r²SCAN gives Cu2ZnTiS4 [I-4] a calculated band gap of 1.50 eV.
GGA-PBE predicts that NbMn<sub>2</sub>As [Fm-3m, No. 225] has a magnetic moment of 0.00 Bohr magnetons per atom.
r2SCAN+rVV10 gives MnCrN<sub>2</sub> [I-42d, No. 122] a mass per unit volume of 5.13 g/cm³, a decomposition energy ΔE<sub>d</sub> (compound minus competing phases) of 154 meV atom⁻¹ and a cohesive energy E<sub>c</sub> of 4.84 eV/atom.
HSE predicts that ordered Rb<sub>0.5</sub>K<sub>0.5</sub>Sn [C2/c, No. 15] has a calculated band gap of 1.21 eV.
r²SCAN predicts that TaCrReB6 [P3m1] (no spin) has a modulus of elasticity in shear of 256 GPa and an elastic modulus (E) of 603 GPa.
r2SCAN+rVV10 gives CdSi<sub>4</sub>P<sub>4</sub>Cl<sub>2</sub> [P6<sub>3</sub>mc, No. 186] a calculated lowest direct bandgap of 1.97 eV.
PBE against the same structure gives ThSi2-type barium digermanide [I4<sub>1</sub>/amd, No. 141] (compare: structure) an energy with respect to the lower-energy polymorph reported for the trial (PBE) of 27 meV atom⁻¹.
HSE gives IrPSe [Pca2<sub>1</sub>, No. 29] a calculated band gap of 2.12 eV.
As measured, B2O3 (amorphous) has a density of 1.81 g/cm³ (298 K). As measured, B2O3 (phase not stated) has a cohesive energy of 748.81 kcal/mol (single crystal, 0 K). r2SCAN+rVV10 predicts that diboron trioxide [P6<sub>3</sub>/m, No. 176] has a mass per unit volume of 2.10 g/cm³ and a cohesive energy E<sub>c</sub> of 6.76 eV/atom.
r²SCAN predicts that CrVTe<sub>2</sub>I [Pnma, No. 62] has a decomposition energy ΔE<sub>d</sub> (compound minus competing phases) of 51 meV atom⁻¹.
r²SCAN gives Cr<sub>5</sub>ReB<sub>3</sub> [Ima2, No. 46] a magnetic moment of 0.02 Bohr magnetons per atom.
DD-r2SCANH with spin-orbit coupling gives LiSbO<sub>2</sub> [C2/c, No. 15] a calculated band gap of 3.80 eV.
r²SCAN predicts that (C4H8O2)(Br2) [C2/m] has a magnetic moment of 0.00 Bohr magnetons per atom.
r²SCAN predicts that rubidium tetrafluoroaluminate [P-62m, No. 189] has a magnetic moment of 0.00 Bohr magnetons per atom.
r2SCAN with independent particles and HSE06's gap, at long wavelengths gives CsGeBr2Cl [Cm] (gap: HSE06, wavelength: 589, thickness: 500) an independent-particle refractive index in the long-wavelength limit of 2.18 and a zero-frequency birefringence at the independent-particle level of 0.292.
DD-RSH-CAM with spin-orbit coupling predicts that TlBSe<sub>3</sub> [Cc, No. 9] has a calculated difference between the lowest direct and fundamental band gaps (E<sub>dir</sub> − E<sub>g</sub>) in DD-RSH-CAM of 0.50 eV.
r²SCAN predicts that Sm<sub>2</sub>CoCrO<sub>6</sub> [P2<sub>1</sub>/m, No. 11] has a mass per unit volume of 7.70 g/cm³ and a decomposition energy ΔE<sub>d</sub> (compound minus competing phases) of 2 meV atom⁻¹.
Measurements on W0.4Mo0.6S2 (alloy, P63/mmc) find an optical gap of 1.83 eV (film, 5.2 nm, A exciton peak in optical transmission). HSE predicts that ordered W<sub>0.4</sub>Mo<sub>0.6</sub>S<sub>2</sub> [Cm, No. 8] has a calculated lowest direct bandgap of 1.78 eV.
r2SCAN+rVV10 gives KNaTe2 [Pmma] an atomic volume of 33.0 Å^3/atom.
r2SCAN+rVV10 gives NaOH·2H2O [I4mm] a mass per unit volume of 1.82 g/cm³ and a cohesive energy E<sub>c</sub> of 3.52 eV/atom.
r²SCAN gives CsCo<sub>2</sub>O<sub>6</sub> [Fd-3m, No. 227] a largest local moment of 1.04 μ_B, a spontaneous magnetization of 0.53 T, a magnitude of the spin polarisation of the Fermi-level density of states of 100 % and an energy by which FM order is favored over the best competing order of 50 meV per magnetic atom.
GGA-PBE predicts that Sc<sub>6</sub>Ni<sub>5</sub>Al<sub>7</sub> [P-6, No. 174] has a mass per unit volume of 4.23 g/cm³, a decomposition energy ΔE<sub>d</sub> (compound minus competing phases) of 4 meV atom⁻¹, a cohesive energy E<sub>c</sub> of 4.65 eV/atom and a density of states at the Fermi energy of 0.64 per eV per atom.
r²SCAN predicts that antiperovskite K<sub>3</sub>OBr has a magnetic moment of 0.00 Bohr magnetons per atom.
r2SCAN+rVV10 gives diamminenickel(II) iodide [C2/m, No. 12] a largest local moment of 1.35 μ_B, a spontaneous magnetization of 0.00 T and an energy by which FM order is favored over the best competing order of -223.6 meV per magnetic atom.
r2SCAN+rVV10 gives Rb3NaBe4As4 [Cm] a magnetic moment of 0.00 Bohr magnetons per atom.
r²SCAN gives LiEu<sub>4</sub>InN<sub>2</sub> [P-6m2, No. 187] an enthalpy of formation of -0.74 eV/atom.
PBEsol+DMFT at 600 K with a fixed double counting predicts that Li<sub>2</sub>Co<sub>3</sub> [P4/nmm, No. 129] (double counting: fixed, kelvin: 600) has a minimum of the magnetic-ion character at the VBM and at the CBM (DMFT, 0 if gapless or if the gap is set by a wide band) of 0.0 %.
r2SCAN+U gives SrCo<sub>2</sub>PtO<sub>6</sub> [P312, No. 149] a mass per unit volume of 6.39 g/cm³ and a decomposition energy ΔE<sub>d</sub> (compound minus competing phases) of 3 meV atom⁻¹.
r2SCAN+rVV10 predicts that RaBa2Br6 [P-62m] has a calculated band gap of 4.31 eV.
GGA-PBE gives dirubidium hexafluoromanganate [P6<sub>3</sub>mc, No. 186] a largest local moment of 2.39 μ_B, a spontaneous magnetization of 0.22 T and an energy by which FM order is favored over the best competing order of 0.0 meV per magnetic atom.
r²SCAN predicts that 4H hexagonal perovskite barium rhodate has an enthalpy of formation of -1.85 eV/atom.
Experiment gives CsSbF6 (R-3) a volume of 18.62 Å³/atom (diffraction). GGA-PBE gives CsSbF6 [R3m] an atomic volume of 37.8 Å^3/atom.